Computed values

Crystal; Space group; Functional; Remark; Result; experiment
BaNi2Sn2O7; I4/mmm; DFT (PBEsol); not the ground state; "density of states within about 0.4 eV of the Fermi energy 0.168 states/eV per atom; electron spin polarization in an energy window around E_F -11.36 %; G_H 77.21 GPa; E_VRH 198.8 GPa; elastic stiffness coefficient c11 290.3 GPa; elastic stiffness coefficient c12 102.4 GPa"; -
Sn2ReMoS8; P3m1; WC; -; density of states within about 0.4 eV of the Fermi energy 0.232 states/eV per atom; -
Ta4PdPt5; Amm2; DFT (PBEsol); -; "density of states within about 0.4 eV of the Fermi energy 0.597 states/eV per atom; G_H 112.1 GPa; E_VRH 293.5 GPa; highest zone-center phonon frequency of the computed cell 204.5 cm⁻¹; enthalpy of mixing ΔH_mix from the I4/mmm end members Ta2Pd3 and Ta2Pt3 -15.54 meV per atom; Poisson's ratio from the Hill-averaged bulk and shear moduli 0.309"; -
antiperovskite Mn3SnN; Pm-3m; WC; -; "density of states within about 0.4 eV of the Fermi energy 1.029 states/eV per atom; electron spin polarization in an energy window around E_F -45.50 %; maximum spin magnetic moment on a single atom 3.153 μB"; ordered moment 2.5 μB (powder, for Mn, 250 K, neutron diffraction)